Simulation summary

| Formula | Space group | System | Functional | Result | measured |
|---|---|---|---|---|---|
| MnP-type platinum monogermanide | Pnma, orthorhombic | -0.75% isotropic strain within the (100) plane | DFT (r2SCAN) | lattice constant a 5.826 Å; lattice constant b 3.690 Å; lattice constant c 6.069 Å; density 13.63 g/cm³; mean distance to the nearest neighbour 2.485 Å; shortest distance from Ge to its first shell of neighbours 2.485 Å | PtGe (Pnma): a = 5.732, b = 3.701, c = 6.088 Å (diffraction, on the paper's own axes) |
| BaAuO2 | C2/m | - | DFT (r2SCAN) | lattice constant a 7.335 Å; lattice constant b 10.18 Å; lattice constant c 3.868 Å; density 8.424 g/cm³; mean distance to the nearest neighbour 2.193 Å; β of the conventional cell 90.19 ° | - |
| TiV<sub>2</sub>Ru | F-43m, cubic | - | DFT (r2SCAN) | lattice constant a 6.046 Å; density 7.538 g/cm³; mean distance to the nearest neighbour 2.618 Å; shortest distance from V to its first shell of neighbours 2.618 Å; longest distance from V to its first shell of neighbours 2.618 Å | - |
| AgCd<sub>2</sub>AlTe<sub>4</sub> | I-42m, tetragonal | pressure: 3 GPa | DFT (r2SCAN) | lattice constant a 6.344 Å; lattice constant c 12.33 Å; density 5.821 g/cm³; mean distance to the nearest neighbour 2.658 Å; shortest distance from Te to its first shell of neighbours 2.592 Å; longest distance from Te to its first shell of neighbours 2.777 Å | - |
| Si<sub>3</sub>C | Imm2, orthorhombic | -3% isotropic strain within the (001) plane | DFT (r2SCAN) | lattice constant a 3.312 Å; lattice constant b 11.17 Å; lattice constant c 6.195 Å; density 2.791 g/cm³; mean distance to the nearest neighbour 1.967 Å; shortest distance from Si to its first shell of neighbours 1.977 Å | - |
| orthorhombic caesium lead bromide | Pnma, orthorhombic | uniaxial strain ε = -1.6% along [010] | DFT (r2SCAN) | lattice constant a 9.940 Å; lattice constant b 4.537 Å; lattice constant c 16.99 Å; density 5.026 g/cm³; mean distance to the nearest neighbour 3.112 Å; shortest distance from Cs to its first shell of neighbours 3.693 Å | CsPbBr3 (perovskite, Pnma): a = 5.874 Å (on the paper's own axes); unstrained CsPbBr3 (orthorhombic, Pnma): density 4.86 g/cm³ |
| TiAg<sub>2</sub>Al | Fm-3m, cubic | - | DFT (r2SCAN) | lattice constant a 6.405 Å; density 7.345 g/cm³; mean distance to the nearest neighbour 2.773 Å | - |
| La<sub>2</sub>PtGa | Amm2, orthorhombic | - | DFT-PBEsol | lattice constant a 4.313 Å; lattice constant b 4.257 Å; lattice constant c 11.04 Å; density 8.891 g/cm³; mean distance to the nearest neighbour 2.897 Å | - |
| In<sub>4</sub>GaP<sub>3</sub>Sb<sub>2</sub> | R3m, rhombohedral | pressure: 4 GPa | DFT (r2SCAN) | lattice constant a 4.199 Å; lattice constant c 52.16 Å; density 5.413 g/cm³; mean distance to the nearest neighbour 2.538 Å; shortest distance from Sb to its first shell of neighbours 2.596 Å; longest distance from Sb to its first shell of neighbours 2.758 Å | - |
| Ga4SeS3 | Cm | - | r²SCAN+D3(BJ) | lattice constant a 15.81 Å; lattice constant b 3.633 Å; lattice constant c 6.286 Å; density 4.213 g/cm³; mean distance to the nearest neighbour 2.347 Å; β of the conventional cell 97.58 ° | - |
| HgZnSSe | R3m, rhombohedral | -1.5% isotropic strain within the (0001) plane | DFT (r2SCAN) | lattice constant a 4.009 Å; lattice constant c 41.12 Å; density 6.563 g/cm³; mean distance to the nearest neighbour 2.457 Å; shortest distance from Hg to its first shell of neighbours 2.497 Å; longest distance from Hg to its first shell of neighbours 2.624 Å | - |
| aluminum(III) oxide | P6<sub>3</sub>/mmc, hexagonal | pressure: 12 GPa | DFT (r2SCAN) | lattice constant a 2.965 Å; lattice constant c 11.30 Å; density 3.934 g/cm³; mean distance to the nearest neighbour 1.834 Å; shortest distance from Al to its first shell of neighbours 1.712 Å; longest distance from Al to its first shell of neighbours 1.946 Å | Al2O3 (χ, P63/mmc) at ambient pressure: a = 5.63 Å, density 3.35 g/cm³ |
| n = 3 Ruddlesden–Popper Sr<sub>4</sub>Ti<sub>3</sub>O<sub>10</sub> | - | +1% isotropic strain within the (001) plane | DFT (r2SCAN) | lattice constant a 3.944 Å; lattice constant c 27.96 Å; density 4.994 g/cm³; mean distance to the nearest neighbour 2.108 Å; shortest distance from Ti to its first shell of neighbours 1.933 Å; longest distance from Ti to its first shell of neighbours 1.979 Å | unstrained Sr4Ti3O10 (Ruddlesden-Popper, I4/mmm): a = 3.9, c = 28.1 Å |
| Ti<sub>4</sub>NbCo<sub>5</sub> | P4/mmm, tetragonal | pressure: 4.5 GPa | DFT (r2SCAN) | lattice constant a 2.979 Å; lattice constant c 14.93 Å; density 7.254 g/cm³; mean distance to the nearest neighbour 2.565 Å; shortest distance from Co to its first shell of neighbours 2.539 Å; longest distance from Co to its first shell of neighbours 2.979 Å | - |
| HfTiGe4 | Amm2 | -2.4% biaxial strain in the (001) plane | DFT (r2SCAN) | lattice constant a 3.620 Å; lattice constant b 3.635 Å; lattice constant c 15.02 Å; density 8.687 g/cm³; mean distance to the nearest neighbour 2.588 Å; shortest distance from Ti to its first shell of neighbours 2.644 Å | - |
| LaAuSO<sub>2</sub> | P2<sub>1</sub>, monoclinic | -1.2% isotropic strain within the (001) plane | hybrid DFT (HSE06) | lattice constant a 3.998 Å; lattice constant b 6.762 Å; lattice constant c 7.591 Å; density 6.601 g/cm³; mean distance to the nearest neighbour 2.128 Å; shortest distance from S to its first shell of neighbours 2.313 Å | - |